DFT results

At the SevenNet-0 (machine-learned potential) level, WMo3N4 [P-6m2] (+2% uniaxial strain along [1-100]) shows a cell volume per atom of 10 Å3/atom. At the PBE+U level, GaFeO3 [Pm-3m] (remark: doubtful) shows a cell volume per atom of 11 Å3/atom. According to PET-OMat-S (machine-learned potential), HfZrMoN3 [P3m1] has a cell volume per atom of 11 Å3/atom. According to DFT (PBEsol), AuAlSeTe [R3m] has a cell volume per atom of 27 Å3/atom. According to DFT (PBE), YInSc5N7 [Cm] ((001) in-plane biaxial strain of +2%) has a cell volume per atom of 13 Å3/atom. According to DFT (PBE), TiMoIrAg [Pmm2] has a cell volume per atom of 16 Å3/atom. At the r2SCAN+rVV10 level, 3R-TaS2 shows a cell volume per atom of 20 Å3/atom. In the lab, TaS2 (Fmm2) shows a volume of 35.06 Å³/atom (diffraction). At the DFT (PBE) level, NaCl-type InTe shows a cell volume per atom of 31 Å3/atom. Measurements on InTe (Fm-3m) find a volume of 29.22 Å³/atom (diffraction). At the MACE-MPA-0 (machine-learned potential) level, NiSi [F-43m] shows a cell volume per atom of 17 Å3/atom. As measured, NiSi (Pnma) has a volume of 12.09 Å³/atom (diffraction). At the optB88-vdW level, SiC [R-3m] shows a cell volume per atom of 11 Å3/atom. Experimentally, SiC (51-layer polytype, R3m) has a volume of 10.34 Å³/atom (diffraction). At the AM05 level, MnTe [P6_3/mmc] shows a cell volume per atom of 21 Å3/atom. In experiments on MnTe (Fm-3m), the volume is 26.73 Å³/atom (diffraction). According to CHGNet 0.3.0 (machine-learned potential), Ba2SrTi3O9 [Cmmm] (at 16 GPa) has a cell volume per atom of 12 Å3/atom. At the PET-OMat-S (machine-learned potential) level, VWN2 [Imm2] shows a cell volume per atom of 10 Å3/atom. At the DFT (PBEsol) level, full-Heusler FeNi2Si shows a cell volume per atom of 11 Å3/atom. According to PET-OMat-S+D3(BJ) (machine-learned potential), Sc3GaAl2N6 [Amm2] ((100) in-plane biaxial strain of -1.2%) has a cell volume per atom of 12 Å3/atom. At the DFT (r2SCAN) level, Sn5SiGe6 [P31m] ((0001) in-plane biaxial strain of +1%) shows a cell volume per atom of 28 Å3/atom. According to rev-vdW-DF2, TeI2 [P4_2/mnm] has a cell volume per atom of 47 Å3/atom. According to DFT (PBEsol), ScCo2 [Fd-3m] has a cell volume per atom of 13 Å3/atom. In experiments on ScCo2 (Fd-3m), the volume is 13.63 Å³/atom (diffraction). At the rev-vdW-DF2 level, WMoSe2Te2 [P-6m2] shows a cell volume per atom of 23 Å3/atom. According to GFN1-xTB (tight binding), SnPb3Se4 [Cmmm] ((001) in-plane biaxial strain of +1.5%) has a cell volume per atom of 25 Å3/atom. According to DFT (r2SCAN), K5AgSe3 [P-62m] has a cell volume per atom of 36 Å3/atom. According to DFT-LDA, ordered MoSe0.5Te1.5 [Pm] ((001) in-plane biaxial strain of +1%) has a cell volume per atom of 24 Å3/atom. At the DFT (PBE) level, Li2TaPO6 [R-3] shows a cell volume per atom of 9 Å3/atom. At the SevenNet-l3i5 (machine-learned potential) level, TiV [Cmmm] shows a cell volume per atom of 15 Å3/atom. According to DFT (PBEsol), VCoNiSi6 [I4mm] has a cell volume per atom of 13 Å3/atom. At the AM05 level, GeSiCSn [P3m1] shows a cell volume per atom of 18 Å3/atom. At the DFT (PBE) level, chalcopyrite ZnSnSb2 shows a cell volume per atom of 33 Å3/atom. At the EAM (force field) level, ordered W0.25Mo0.75 [Pmma] (under uniaxial strain of +3.6% in the [001] direction) shows a cell volume per atom of 16 Å3/atom. At the PBE+D3(BJ) level, InGaPSb [R3m] (-1.6% uniaxial strain along [0001]) shows a cell volume per atom of 27 Å3/atom. According to DFT (PBEsol), FeSi-type CoSi ((001) in-plane biaxial strain of +1%) has a cell volume per atom of 11 Å3/atom. At the DFT (PBE) level, In [Fm-3m] shows a cell volume per atom of 27 Å3/atom. When In (I4/mmm) is measured, the volume is 26.02 Å³/atom (diffraction). At the DFT (PBEsol) level, RuCoNi [Cm] ((100) in-plane biaxial strain of -1.2%) shows a cell volume per atom of 11 Å3/atom.